First-principles data

cassiterite (SnO2), (110) facet, thickness t = 10.1 Å / LDA / ionization energy 7.5 eV; vs observed: SnO2 (P42/mnm): ionisation energy = 8.6 eV
monoclinic In3PAsSb (Cm) / r2SCAN / shortest distance between two atoms 2.563 Å
orthorhombic Co3NiB2 (Cmmm), cobalt-site copper (site 3 of 3), on 1 of 18 sublattice sites / PBEsol / substitution energy 0.5 eV
orthorhombic ZnSiN2 (Pna21), (100) surface, 7.9 Å film / PBE / electron affinity 3.5 eV
monoclinic CaCd2C3N6 (C2/m), (010) facet, thickness t = 10.7 Å / LDA (remark: doubtful: it includes the strain energy of another functional's geometry) / surface energy 0.7 J/m2
monoclinic CoNiGeSi (P21), (100) facet, thickness t = 13.7 Å / r2SCAN / work function 4.8 eV
rutile-type SiO2, (001) facet, thickness t = 6.7 Å / PW91 / ionization energy 6.9 eV; vs observed: SiO2 (amorphous): ionisation energy = 9.4 eV
cubic LiMgPtSn (F-43m), (110) facet, thickness t = 4.5 Å / PBEsol / work function 4.0 eV
tetragonal Hf3CN2 (I4/mmm) / r2SCAN / volume 12 Å³/atom
monoclinic ordered AlP0.75As0.25 (Cm), (010) facet, thickness t = 5.9 Å / PBEsol / calculated band gap 0.3 eV
GeO, 2D slab / r2SCAN / ionization energy 6.1 eV
tetragonal HfGeSi4N8 (I-4) / GFN1-xTB (tight binding) / highest zone-centre vibration of the computed cell 855.2 cm⁻¹
hexagonal MoN (P63/mmc), molybdenum-site tungsten (site 2 of 2), with 6.25% tungsten / r2SCAN / density of states within about 0.4 eV of the Fermi level 0.403 states/eV per atom
rhombohedral HfSiC2 (R3m), neutral hafnium vacancy, 28-atom cell, μ_i = μ_i(pure element) / r2SCAN (remark: doubtful: it includes the strain energy of another functional's geometry) / defect formation energy 7.6 eV
monoclinic TiIrO4 (P21/c) / PBE (remark: without LO-TO splitting) / top optical phonon 626 cm-1
rhombohedral MgPtO2 (R-3m), (11-20) facet, thickness t = 5.9 Å / PBE / surface energy 0.9 J/m2
monoclinic SnPtS2Se2 (Pm) / LDA / calculated gap between filled and empty levels 0.000 eV
β-CdH2O2, 2D slab, 2-layer / HSE06@PBE / calculated band gap 3.6 eV; vs observed: CdH2O2 (P-3m1): band gap = 4.45 eV (nanostructure, 40 nm, optical absorption)
Fe, (001) surface slab, roughly 7 Å in thickness, outermost Fe sites occupied by Co / RPBE / calculated band gap 0.0 eV
orthorhombic In3PAs2 (Imm2), (010) facet, thickness t = 19.2 Å / PET-OMat-S (machine-learned potential) / surface energy 0.5 J/m2
BP, neutral boron on the phosphorus site in a sheet, 32-atom supercell, P-rich conditions / PBE / defect formation energy 2.5 eV
rhombohedral SnGeSSe (R3m), (11-20) facet, thickness t = 6.0 Å / LDA (remark: doubtful: it includes the strain energy of another functional's geometry) / surface energy 0.5 J/m2
KLi2PS4 (I-42m), (100) surface, 16.3 Å film / PET-OMat-S (machine-learned potential) / surface energy 0.2 J/m2
rhombohedral InSbTe3 (R3m), 2D slab, thickness 1 layer / vdW-DF2 (remark: doubtful) / ionization energy 5.4 eV